First-principles data

| crystal | space group | case | theory | remark | result | experiment |
|---|---|---|---|---|---|---|
| MgTlH3 | Pm-3m | +3% biaxial strain in the (110) plane, other dimensions held | PET-OMAD-S (machine-learned potential) | - | total energy per atom referenced to zero strain 6.403 meV per atom; avg. in-plane stress (+ = tension) 2.580 GPa | - |
| TiW4Ru5 | P4/mmm | +0.8% biaxial strain in the (001) plane | r²SCAN | - | out-of-plane strain normal to (001) -0.805 % | - |
| GeSi2O6 | C2 | -0.75% uniaxial strain along [001] | PBE | - | longest center-to-vertex distance in the Ge coordination polyhedron 1.754 Å; strain averaged over the two transverse directions 0.170 % | - |
| Sb2FeGaO6 | R3 | - | WC | - | total magnetic moment per atom 0.5 μ_B/atom | - |
| fcc Ti | - | - | PBEsol | - | density of electronic states g(E) within roughly 0.2 eV on either side of the Fermi level 1.641 states/eV per atom; Fermi velocity averaged over the Fermi surface 3.568 10⁵ m/s; total energy with respect to the body-centered cubic phase -46.02 meV per atom | - |
| GaAlNAs | P3m1 | - | LDA | - | cell volume per atom 16 Å³/atom | - |
| Y2HfSiO7 | Cm | - | PBE0@PBE | - | computed band gap Eg 7.2 eV | - |
| rhombohedral Al4C3 | R-3m | - | PBE | - | cell volume per atom 12 Å³/atom | volume 11.42 Å³/atom (diffraction) |
| As4O4SeTe | C2/m | - | MACE-MPA-0 (machine-learned potential) | - | enthalpy of formation -0.6 eV atom⁻¹ | - |
| ordered Hf0.75Zr0.25 | Pmm2 | at 2 GPa | PBE+SOC | - | density of electronic states g(E) within roughly 0.2 eV on either side of the Fermi level 0.811 states/eV per atom; Fermi velocity averaged over the Fermi surface 3.212 10⁵ m/s | - |
| TiHfCN | R3m | - | PBEsol | - | density of electronic states g(E) within roughly 0.2 eV on either side of the Fermi level 0.297 states/eV per atom; Fermi velocity averaged over the Fermi surface 6.659 10⁵ m/s; isotropically averaged Drude plasma energy 6.163 eV; bare in-plane plasma frequency ωp,ab 6.136 eV; c-axis Drude plasma frequency 6.216 eV; bulk resistivity × MFP, directional mean 9.516 10⁻¹⁶ Ω m² | - |
| V2NbMo2C5 | I4/mmm | - | r²SCAN | - | density of electronic states g(E) within roughly 0.2 eV on either side of the Fermi level 0.508 states/eV per atom | - |
| GaSe | - | 2D form, -1.2% biaxial strain in its plane | PBE | - | lowest zone-center optical phonon frequency (negative if imaginary) 53.75 cm^-1 | - |
| WMo3S8 | P63/mmc | - | rev-vdW-DF2 | - | bulk modulus 63 GPa | - |
| Pb2HfTiO6 | I4mm | +2% biaxial strain in the (100) plane, other dimensions held | r²SCAN | doubtful | electron effective mass m* 0.74 mₑ | - |
| ordered Ga0.5Al0.5Sb | Cm | - | HSE06@PBE | - | computed band gap Eg 1.0 eV | - |
| RuNiCo2 | P4/mmm | at 6 GPa | rSCAN | - | density of electronic states g(E) within roughly 0.2 eV on either side of the Fermi level 0.980 states/eV per atom; degree of spin polarisation around EF -50.11 %; maximum site-projected spin moment 2.048 μ_B | - |
| NbVO5 | Cm | +1.2% biaxial strain in the (010) plane | PBEsol | - | total energy per atom referenced to zero strain 2.056 meV per atom; avg. in-plane stress (+ = tension) 2.259 GPa | - |
| Re3P | I-42m | - | PBE | - | density of electronic states g(E) within roughly 0.4 eV on either side of the Fermi level 0.605 states/eV per atom | - |
| Mn4Hg3Pd | Im-3m | - | WC | doubtful: it includes the strain energy of another functional's geometry | enthalpy of formation 0.0 eV atom⁻¹ | - |
| ZrNiSi4 | R-3m | - | PBEsol | - | cell volume per atom 15 Å³/atom | - |
| RuCoB | Fmmm | - | PET-OMat-S (machine-learned potential) | without LO-TO splitting | highest optical phonon frequency at Γ 519 cm^-1 | - |
| ordered Hf0.25Zr0.75O2 | I-42m | +1% uniaxial strain along [110] | PET-MAD-S 1.6 (machine-learned potential) | - | cell volume per atom 11 Å³/atom | - |
| GeSb2Te4 | - | sheet | r²SCAN | doubtful | ionization energy 5.1 eV | - |